Computed values

When a two-dimensional crystal of Ga2SeS is calculated with DFT-r2SCAN, the calculated smallest direct gap is 2.779 eV. When unstrained TiO2 (anatase, I41/amd) is measured, the smallest direct gap is 3.5 eV. We ran DFT (LDA) on TiO2-II [Pbcn] (+0.5% uniaxial strain along [001]) and found that its calculated smallest direct gap is 2.647 eV. We ran HSE06@PBE on beta-Ge3N4 (+1% biaxial strain in the (0001) plane) and found that its calculated smallest direct gap is 3.357 eV. Measurements on PbBr2 (Pnma) find an optical gap of 3.93 eV (8 K, two-photon excitation spectroscopy). When trigonal PbBr2 [#164] is calculated with GW (G0W0@PBE), the calculated smallest direct gap is 3.645 eV. When tetragonal K2SnCl6 (+3% uniaxial strain along [001]) is calculated with PBE0@PBE, the calculated smallest direct gap is 4.934 eV. When trigonal Mo2S2TeSe [#156] (-1% uniaxial strain along [11-20]) is calculated with DFT (LDA), the calculated smallest direct gap is 0.998 eV. When a two-dimensional crystal of SnPtSe4 (-1.5% biaxial strain in its plane) is calculated with DFT-PBEsol, the calculated smallest direct gap is 1.187 eV. When rhombohedral AlIn3O6 [#148] is calculated with LAK, the calculated smallest direct gap is 2.683 eV. As measured, BN (hexagonal (layered), P63/mmc) has a smallest direct gap of 6.42 eV (film, 300 K, photocurrent excitation spectroscopy). We ran HSE06@PBE on orthorhombic BN [#42] and found that its calculated smallest direct gap is 5.901 eV. When pyrite-type MgTe2 [#205] (-0.75% biaxial strain in the (111) plane) is calculated with DFT-PBEsol, the calculated smallest direct gap is 1.057 eV. We ran mBJ on trigonal HgZnTe2 [#156] and found that its calculated smallest direct gap is 0.770 eV. We ran HSE06@PBE on monoclinic GeSi2N4 [#9] and found that its calculated smallest direct gap is 4.945 eV. When orthorhombic PbGeO3 [#63] is calculated with DFT-HSE06, the calculated smallest direct gap is 2.983 eV. In experiments on Cu2O (Pn-3m), the band gap is 2.17 eV (0 K). When Cu2O [Pn-3m] is calculated with GW (G0W0@PBE), the calculated smallest direct gap is 1.219 eV. We ran HSE06@PBE on a two-dimensional crystal of BiOCl and found that its calculated smallest direct gap is 4.758 eV. When rhombohedral Sc2InAlO6 [#146] (+1% biaxial strain in the (0001) plane) is calculated with DFT-r2SCAN, the calculated smallest direct gap is 4.457 eV. When rhombohedral InAlO3 [#148] is calculated with HSE06@PBE, the calculated smallest direct gap is 4.479 eV. When a sheet of AlBP2 is calculated with DFT-PBEsol, the calculated smallest direct gap is 1.766 eV. When orthorhombic Hf3GeO8 [#65] (at 9 GPa) is calculated with HSE06@PBE, the calculated smallest direct gap is 2.992 eV. When trigonal GaBN2 [#156] (+0.8% biaxial strain in the (0001) plane) is calculated with DFT-PBEsol, the calculated smallest direct gap is 3.019 eV. When trigonal TlGaSeTe [#156] is calculated with PBE+D3 (remark: doubtful: the gap is so narrow that the bands may be crossed or inverted), the calculated smallest direct gap is 0.353 eV. We ran GW (G0W0@PBE) on rhombohedral TlGeI3 [#160] and found that its calculated smallest direct gap is 1.446 eV. When monoclinic B4As3Sb [#8] (-3% biaxial strain in the (001) plane) is calculated with HSE06@PBE, the calculated smallest direct gap is 2.010 eV. When monoclinic In2Ga3AlN6 [#8] (-3% biaxial strain in the (001) plane) is calculated with HSE06@PBE, the calculated smallest direct gap is 2.171 eV. When orthorhombic Sr2SnTiO6 [#25] is calculated with DFT-PBE, the calculated smallest direct gap is 2.956 eV. We ran HSEsol on CdV2O6 [Fm-3m] (at 5 GPa) and found that its calculated smallest direct gap is 0.919 eV. When rhombohedral CdHgZr2S6 [#155] (+1.6% biaxial strain in the (0001) plane) is calculated with PBE0@PBE, the calculated smallest direct gap is 2.787 eV. We ran DFT-PBEsol on antifluorite Li2Te (-4.5% uniaxial strain along [001]) and found that its calculated smallest direct gap is 3.087 eV. When monoclinic Hf3Si3N8 [#6] is calculated with DFT-PBEsol, the calculated smallest direct gap is 2.109 eV. When monoclinic HfZrSe4 [#11] is calculated with HSE06@PBE, the calculated smallest direct gap is 1.544 eV. When Ga2AlSb3 [P3m1] is calculated with HSE06@PBE, the calculated smallest direct gap is 0.894 eV. When In4Se3S [P3m1] (+6.75% shear strain between [11-20] and [0001]) is calculated with rev-vdW-DF2, the calculated smallest direct gap is 0.279 eV.